[MS0] TaRuNiCu in Pmmm: formation energy per atom = -0.22 eV/atom
[LDA] orthorhombic Rh-Cd-Li compound Rh2CdLi3 in Cmmm, No. 65: formation energy per atom = -0.20 eV/atom
[r²SCAN+SOC] orthorhombic scandium indium yttrium nitride Sc3InYN5 in Imm2, No. 44: formation energy per atom = -1.65 eV/atom
[PBEsol] tetragonal Ir-Cu-Al compound Ir2CuAl in P4mm, No. 99: formation energy per atom = -0.19 eV/atom
[r²SCAN] tetragonal Zr-Pd-Cu-In compound Zr2PdCu3In2 in P-4m2, No. 115: formation energy per atom = -0.42 eV/atom
[BEEF-vdW] tetragonal Rh-Zn-Al compound RhZnAl4 in I4_1/amd, No. 141: formation energy per atom = -0.33 eV/atom
[r²SCAN] B11 TiAg: formation energy per atom = -0.06 eV/atom; vs experiment: formation enthalpy -3.199 kJ/mol, or -0.01658 eV/atom (powder, direct synthesis calorimetry)
[r²SCAN] orthorhombic Mn2PdNiLa2Ge4 in C222, No. 21: formation energy per atom = -0.74 eV/atom
[r²SCAN+rVV10] tetragonal La-Lu-Ga compound LaLu2Ga2 in I4/mmm, No. 139: formation energy per atom = -0.54 eV/atom
[rSCAN] cubic Mg-La-Y compound Mg4LaY in F-43m, No. 216 (remark: doubtful: it includes the strain energy of another functional's geometry): formation energy per atom = -0.13 eV/atom
[r²SCAN] trigonal hafnium titanium sulfide HfTi2S6 in P-31m, No. 162 (remark: doubtful: it includes the strain energy of another functional's geometry): formation energy per atom = -1.61 eV/atom
[SevenNet-0 (machine-learned potential)] tetragonal Ru-Fe-Pd compound Ru2FePd5 in I4/mmm, No. 139 (remark: not the ground state): formation energy per atom = 0.12 eV/atom